| Formula | Symmetry | Case | Functional | Remark | Result | lab value |
|---|---|---|---|---|---|---|
| BaSrTe2 | R-3m | +3% uniaxial strain along [11-20] | r²SCAN | - | c-axis length 23.62 Å; ρ$_{calc}$ 4.825 g/cc; average nearest-neighbor distance 3.404 Å; shortest Ba–X distance (X in the first shell) 3.497 Å; longest Ba bond length in the first coordination shell 3.526 Å; mean ε$_{trans}$ -0.841 % | - |
| Ga$_6$InP$_7$ | R3m, no. 160 | at 6 GPa | r²SCAN | - | a 3.816 Å; c-axis length 65.71 Å; ρ$_{calc}$ 4.508 g/cc; average nearest-neighbor distance 2.322 Å; shortest Ga–X distance (X in the first shell) 2.299 Å; longest Ga bond length in the first coordination shell 2.329 Å | - |
| SrCd$_2$Br$_6$ | P$\bar{6}$2m, no. 189 | - | HSE06 | - | calculated band gap 2.12 eV | - |
| AuMgSrSi$_2$ | I$\bar{4}$m2, no. 119 | - | LDA | - | DOS within ~0.2 eV of E$_F$ 0.236 states/eV per atom | - |
| BiCo | P6$_3$/mmc, no. 194 | - | PBEsol | - | C$_{13}$ 91.81 GPa; C$_{33}$ 199.6 GPa; C$_{44}$ 82.07 GPa; isotropic Poisson ratio (VRH) 0.291; polycrystalline longitudinal sound velocity 4.072 km/s; transverse elastic wave velocity in the polycrystal 2.212 km/s | - |
| Na6OSe2 | P-3m1 | - | r²SCAN | without LO-TO splitting | top zone-centre optical mode 400 cm-1 | - |
| Al$_4$N$_3$P | Cm, no. 8 | +2.25% shear strain between [010] and [100] | PBEsol | - | lowest zone-center optical phonon frequency (negative if imaginary) 140.5 cm-1 | - |
| InAl3P4 | I-42m | - | PBEsol | - | cell volume per atom 21.5 Å3/atom | - |
| PdLaSi | P6$_3$/mmc, no. 194 | - | PET-MAD-S 1.6 (machine-learned potential) | without LO-TO splitting | top zone-centre optical mode 276 cm-1 | - |
| MgCa$_5$ | P$\bar{6}$m2, no. 187 | - | r2SCAN+SOC | - | cell volume per atom 40.1 Å3/atom | - |
| filled beta-cristobalite-type TaCsN$_2$ | - | - | PBEsol | - | arithmetic mean of the Voigt and Reuss shear moduli 32.55 GPa; Young's modulus E in the Hill approximation 88.79 GPa; C$_{11}$ 136.1 GPa; C$_{12}$ 94.77 GPa; C$_{44}$ 44.13 GPa | - |
| MgCdHg2S4 | Cm | - | r²SCAN | - | CBM effective mass 0.11 m_0 | - |
| ZnMg$_2$Pd$_9$ | P$\bar{3}$m1, no. 164 | - | r2SCAN+SOC | - | DOS within ~0.4 eV of E$_F$ 0.799 states/eV per atom; mixing energy relative to Pd$_3$Zn and Pd$_3$Mg in the Pm$\bar{3}$m structure 1.760 meV/atom | - |
| MgCdZn2S4 | I-42m | - | vdW-DF2 | - | hole effective mass (harmonic mean over directions) 0.420 m_0; highest Gamma-point phonon wavenumber of the calculated cell 346.9 cm-1 | - |
| AlRuIrTa | R3m, no. 160 | - | PBEsol | - | ρ$_{calc}$ 14.19 g/cc; average nearest-neighbor distance 2.670 Å; a 4.361 Å; c-axis length 10.68 Å; ⟨d⟩ from the Ru site to its 8 NNs 2.671 Å | - |
| B19 AuTi | - | - | r2SCAN+SOC | - | DOS within ~0.2 eV of E$_F$ 0.762 states/eV per atom; maximum local spin moment 0.875 Bohr magnetons; largest absolute orbital contribution to an atom's magnetic moment 0.007 Bohr magnetons | ordered moment = 0.15 μB (orthorhombic Pmma, for Ti, neutron diffraction) |
| H4SnNI3 | R3 | - | HSE06 | - | ρ$_{calc}$ 3.348 g/cc; average nearest-neighbor distance 1.785 Å; a 8.337 Å; c-axis length 12.79 Å; average I-site bond length (first coordination sphere) 2.663 Å | - |
| Zn$_2$CdCu$_3$O$_6$ | P3m1, no. 156 | - | PBEsol+D3 | doubtful | net magnetization 0.00 μB/atom | - |
| ZnPb$_4$S$_4$Se | R3m, no. 160 | - | TASK | - | CBM effective mass 1.05 m_0 | - |
| SnGeSiO$_6$ | P312, no. 149 | -4.5% biaxial strain in the (0001) plane | r²SCAN | - | cell volume per atom 9.1 Å3/atom | - |
| SrBa$_2$S$_3$ | Immm, no. 71 | - | PET-MAD-S 1.6 (machine-learned potential) | - | cell volume per atom 31.3 Å3/atom | - |
| ZnHg$_2$MgTe$_4$ | P3m1, no. 156 | - | PBEsol | - | lowest zone-center optical phonon frequency (negative if imaginary) 18.53 cm-1 | - |
| Zn$_4$Cd$_4$S$_7$Se | P3m1, no. 156 | on the lattice of Mg4Zn4S7Se | PBEsol | - | lowest zone-center optical phonon frequency (negative if imaginary) 15.31 cm-1 | - |
| SnPb$_2$MgS$_4$ | P2/m, no. 10 | +2.4% uniaxial strain along [100] | LDA | - | cell volume per atom 22.8 Å3/atom | - |